{"formula": "GeGaAsSe", "sg": "P3m1", "xc": "rev-vdW-DF2", "theoretical smallest direct gap [eV]": 0.434}
{"formula": "HgBeZn2S2Se2", "sg": "P2", "case": "+3% shear deformation between [001] and [010]", "xc": "DD-RSH-CAM", "theoretical smallest direct gap [eV]": 2.477}
{"formula": "Na4Ta3NbO12", "sg": "Im-3m", "xc": "HISS", "theoretical smallest direct gap [eV]": 4.270}
{"formula": "Cs4H4TeS3", "sg": "Cm", "case": "with the lattice vectors of Rb4H4TeS3", "xc": "LDA", "theoretical smallest direct gap [eV]": 0.970}
{"formula": "AuBO2", "sg": "Cc", "case": "with the lattice vectors of AgBO2", "xc": "M11", "theoretical smallest direct gap [eV]": 7.065}
{"formula": "SnB2TiO6", "sg": "R-3", "xc": "HISS", "theoretical smallest direct gap [eV]": 3.922}
{"formula": "MgZn2O3", "sg": "I4/mmm", "case": "+1.6% biaxial strain in the (001) plane", "xc": "HSE06", "theoretical smallest direct gap [eV]": 4.279, "expt.": "MgZn2O3 (alloy, P63mc): band gap = 3.99 eV (film, optical transmission)"}
{"formula": "Ag2WTe4", "sg": "I-42m", "xc": "DD-r2SCANH", "theoretical smallest direct gap [eV]": 1.295}
{"formula": "BeMg3Se4", "sg": "R3m", "xc": "SOGGA", "theoretical smallest direct gap [eV]": 2.453}
{"formula": "MgZn3S2Te2", "sg": "C2", "case": "+0.8% uniaxial strain along [100]", "xc": "AM05", "theoretical smallest direct gap [eV]": 1.605}
{"formula": "SrMg2Ti2O7", "sg": "Imm2", "case": "-3% [100] uniaxial strain", "xc": "HSE06", "theoretical smallest direct gap [eV]": 4.740}
{"formula": "MgAu2SnTe4", "sg": "I-4", "xc": "HSE06", "theoretical smallest direct gap [eV]": 0.243}
{"formula": "In2Ga5Sb7", "sg": "I-4m2", "xc": "HSE06", "theoretical smallest direct gap [eV]": 0.494}
{"formula": "ordered Sr0.25Ca0.75S", "sg": "P4/mmm", "xc": "r2SCANh", "theoretical smallest direct gap [eV]": 3.438}
{"formula": "Sc2Se2Te", "sg": "Immm", "xc": "CAM-B3LYP", "theoretical smallest direct gap [eV]": 4.785}
{"formula": "K2ThSnSeS3", "sg": "Pm", "xc": "HLE17", "theoretical smallest direct gap [eV]": 1.684}
{"formula": "Ag2CdGeSe3Te", "sg": "Cm", "case": "biaxially strained by +0.8% in the (010) plane", "xc": "HSE06", "theoretical smallest direct gap [eV]": 0.669, "energy relative to the unstrained cell [meV/atom]": 0.853, "mean in-plane stress, positive in tension [GPa]": 0.606}
{"formula": "CdGeN2", "sg": "R-3m", "xc": "TASK", "theoretical smallest direct gap [eV]": 0.384}
{"formula": "ZnGa2SiN4", "sg": "I-42m", "case": "with the lattice vectors of ZnGa2GeN4", "xc": "evGW0@PBEsol", "theoretical smallest direct gap [eV]": 3.802}
{"formula": "ordered In0.8Al0.2As", "sg": "I-4", "case": "with the lattice vectors of In4AlP5", "xc": "evGW0@r2SCAN", "theoretical smallest direct gap [eV]": 1.533}
{"formula": "MgLi2SiTe4", "sg": "I-42m", "case": "-1% uniaxial strain along [100]", "xc": "r2SCAN+SOC", "theoretical smallest direct gap [eV]": 1.743}
{"formula": "ordered Ge0.5Si2.5C", "sg": "Pmm2", "xc": "HSE06", "remark": "doubtful", "theoretical smallest direct gap [eV]": 0.437}
{"formula": "AgAlS2", "sg": "R-3m", "case": "biaxially strained by -1% in the (0001) plane", "xc": "HSE06", "theoretical smallest direct gap [eV]": 3.051, "expt.": "unstrained AgAlS2 (chalcopyrite, I-42d): band gap = 3.13 eV"}
{"formula": "Ga5BAs6", "sg": "Pmm2", "xc": "HSE06", "theoretical smallest direct gap [eV]": 1.403}